DFT results

* ordered CuSn$_{0.5}$Ge$_{0.5}$O$_3$ (space group R3, no. 146): mBJ largest spin moment on one atom 0.780 μB
* Li6Mn2O7 (space group C2/m): PBE+U largest spin moment on one atom 3.050 μB
* F6 Lu1 Ni1 (space group P4$_2$/mcm, no. 132): r2SCAN largest spin moment on one atom 2.230 μB
* CsV3F10 (space group Pmma): r2SCAN largest spin moment on one atom 1.860 μB
* Ni2AgCu3F12 (space group Cmmm): r2SCAN largest spin moment on one atom 1.740 μB
* Lu1 Ni6 O8 Tl1 (space group Pm-3, no. 200): r2SCAN largest spin moment on one atom 1.050 μB
* Ag1 Cr1 O5 V1 (space group Pmn2$_1$, no. 31): r2SCAN largest spin moment on one atom 2.010 μB
* Mn3TeO6 (space group R-3): HSE06 (remark: not the ground state) largest spin moment on one atom 4.588 μB
* TiCrO3 (space group R32), +2% biaxial strain in the (0001) plane: PBE largest spin moment on one atom 2.165 μB, energy relative to the unstrained cell 6.916 meV/atom, mean in-plane stress, positive in tension 5.530 GPa
* cesium manganese triiodide (space group P6$_3$/mmc, no. 194): LDA largest spin moment on one atom 4.694 μB; vs observed: ordered moment = 3.7 μB (for Mn, at a low temperature, by neutron scattering)
* In6 Mn2 O8 Pt1 (space group Fm-3m, no. 225): r2SCAN largest spin moment on one atom 4.360 μB
* Br4 Co1 Ni1, nanosheet: PBEsol largest spin moment on one atom 2.427 μB
* lithium manganese dioxide (space group P-1, no. 2), -1.5% biaxial strain in the (001) plane: r2SCAN largest spin moment on one atom 3.573 μB; vs observed: unstrained LiMnO2 (Pmmn): ordered moment = 3.69 μB (for Mn, 11 K, neutron powder diffraction)
* B2 O7 Sr1 Ti2 (space group R32, no. 155), on the lattice of SrAl2B2O7: PBEsol largest spin moment on one atom 0.852 μB
* CoNiW2O8 (space group C2/m): PBE+U largest spin moment on one atom 2.740 μB
* calcite-type iron(III) borate, spins ferromagnetic: r2SCAN largest spin moment on one atom 4.212 μB; vs observed: FeBO3 (R-3c): ordered moment = 4.7 μB (for Fe, 77 K)
* ScAu2FeO4 (space group C2/m): PBEsol largest spin moment on one atom 3.748 μB
* Li6CoO4 (space group P42/nmc): HSE06 largest spin moment on one atom 2.636 μB
* L12 trinickel silicide, on the lattice of Ni3Ge: PBE largest spin moment on one atom 0.000 μB, Poisson's ratio (Hill average) 0.271, longitudinal speed of sound in a polycrystal 6.024 km/s, transverse speed of sound in a polycrystal 3.376 km/s, elastic Debye temperature 496.2 K
* Co1 Ge2 O6 Tl2 (space group C222$_1$, no. 20): r2SCAN largest spin moment on one atom 2.650 μB
* Cu1 F6 Mn3 O2 (space group P2$_1$/c, no. 14): r2SCAN largest spin moment on one atom 4.300 μB
* Bi3 Fe2 O7 (space group Cc, no. 9): PBE+U largest spin moment on one atom 4.290 μB
* Na1 O7 Rb3 V2 (space group C222$_1$, no. 20): PBE+U largest spin moment on one atom 0.000 μB
* ordered Sr$_{0.5}$Ca$_{0.5}$V$_2$O$_4$ (space group Imm2, no. 44): PBE+U largest spin moment on one atom 1.900 μB